Computed values

Within revPBE, Al1 C1 Ga1 O1 [P3m1] (uniaxial [0001] strain of +3.6%) (remark: without LO-TO splitting) is found to have a highest Γ-point phonon frequency of 651 1/cm.
ordered PbS0.5Se0.5 [R-3m] (under biaxial strain of +1.5% in the (0001) plane, other dimensions fixed) was studied in DFT-PBE (remark: without LO-TO splitting), where its highest Γ-point phonon frequency equals 174 1/cm.
zinc silicon nitride (ZnSiN2) [R3m] was studied in PBE+D2 (remark: without LO-TO splitting), where its highest Γ-point phonon frequency equals 1002 1/cm.
Within DFT-PBEsol, rock-salt scandium mononitride ((001) plane strained biaxially by +1%) (remark: without LO-TO splitting) is found to have a highest Γ-point phonon frequency of 328 1/cm. In the lab, ScN (Fm-3m) shows a highest zone-centre phonon of 340.7 cm⁻¹ (film, spectroscopic ellipsometry).
MgBa2TeO6 [Fm-3m] was studied in DFT-PBE (remark: without LO-TO splitting), where its highest Γ-point phonon frequency equals 683 1/cm. Experimentally, it has a highest zone-centre phonon of 724 cm⁻¹ (powder, Raman).
Within PET-OMat-S (machine-learned potential), C2 Si1 Zr1 [P3m1] (remark: without LO-TO splitting) is found to have a highest Γ-point phonon frequency of 778 1/cm.
Within PET-OMAD-S (machine-learned potential), a 2D sheet of lead(II) selenide (PbSe) (biaxially strained in plane by +4.8%) (remark: without LO-TO splitting) is found to have a highest Γ-point phonon frequency of 178 1/cm.
rock-salt GaP [Fm-3m] was studied in SevenNet-l3i5 (machine-learned potential) (remark: without LO-TO splitting), where its highest Γ-point phonon frequency equals 117 1/cm. In the lab, GaP (zinc blende, F-43m) shows a highest zone-centre phonon of 367.3 cm⁻¹ (300 K, Raman scattering).
Within GFN1-xTB (tight binding), ordered In0.6Ga0.4P0.2As0.8 [R3m] (remark: without LO-TO splitting) is found to have a highest Γ-point phonon frequency of 361 1/cm.
ScCo4Al8 [I4/mmm] was studied in PET-OMat-S (machine-learned potential) (remark: without LO-TO splitting), where its highest Γ-point phonon frequency equals 416 1/cm.
Within GFN1-xTB (tight binding), Ge3Si5 [Cmm2] (+1.6% uniaxial strain along [010]) (remark: without LO-TO splitting) is found to have a highest Γ-point phonon frequency of 435 1/cm.
calcium nitride hydride (Ca2NH) [P-3m1] (sheared by +4.5% between the [11-20] and [1-100] axes) was studied in PET-OMAD-S (machine-learned potential) (remark: without LO-TO splitting), where its highest Γ-point phonon frequency equals 744 1/cm.